Computed values

Calculations on Rb2UPuO6 (Fm-3m) with r2SCAN yield an effective density of states for holes at T = 300 K of 3.1e+20 cm^-3, an energy offset ΔE to the next same-spin valence band of 0.11 eV and an energy separation between the spin-up and spin-down valence-band maxima of 1.21 eV.
With r2SCAN, we obtain for BaNpO4(OH)·H2O (P-1) an elastic constant C44 of 23.6 GPa, an elastic constant C55 of 31.9 GPa, an elastic constant C66 of 18.6 GPa, an elastic constant C14 of -1.7 GPa, an elastic constant C15 of 14.4 GPa and an elastic constant C16 of 10.9 GPa.
With r2SCAN+rVV10, we obtain for GaCl4 (C2/m) a cell volume per atom of 27.9 Å3/atom.
With r2SCAN, we obtain for Pd4GaSn2 (P1) a N(E_F) of 0.29 per eV per atom.
Calculations on FrInP2S7 (C2) with r2SCAN+rVV10 yield a ΔH_f of -0.67 eV atom⁻¹.
Calculations on NiNbTaP (P2_1/m) with r2SCAN yield a mean interband ε″ (800–2500 nm) of 31.
With r2SCAN, we obtain for SnCu3 (P6_3/mmc) a N(E_F) with SOC of 0.25 per eV per atom.
Calculations on MoSi2-type CuZr2 with r2SCAN yield a ΔH_f of -0.13 eV atom⁻¹. Experimentally, it has a formation enthalpy of -32.85 kJ/mol (high-temperature calorimetry).
With r2SCAN+U, we obtain for CrGaCoO4 (P4_122) a magnitude of the Ga quadrupole coupling constant of 8.18 MHz, a maximum gallium nuclear quadrupole resonance (NQR) frequency of 4.09 MHz, an electric field gradient (EFG) V_zz at chromium nuclei of -1.40 ×10²¹ V/m², a chromium electric field gradient (EFG) asymmetry parameter of 0.03, a magnitude of the Cr quadrupole coupling constant of 5.07 MHz and a maximum chromium nuclear quadrupole resonance (NQR) frequency of 2.54 MHz.
Calculations on the 119Sn Mössbauer effect in Sn4PdRhSr2 (Amm2) with r2SCAN yield an average Mössbauer isomer shift (IS) referenced to CaSnO3 or SnO2 of 2.03 mm/s.
With r2SCAN+rVV10, we obtain for C10H8Er2N4O14S (C2/c) an Er–O nearest-neighbor distance of 2.26 Å.
Calculations on IrMoP (Pnma) with r2SCAN yield a calculated band gap in the presence of spin-orbit coupling of 0.00 eV.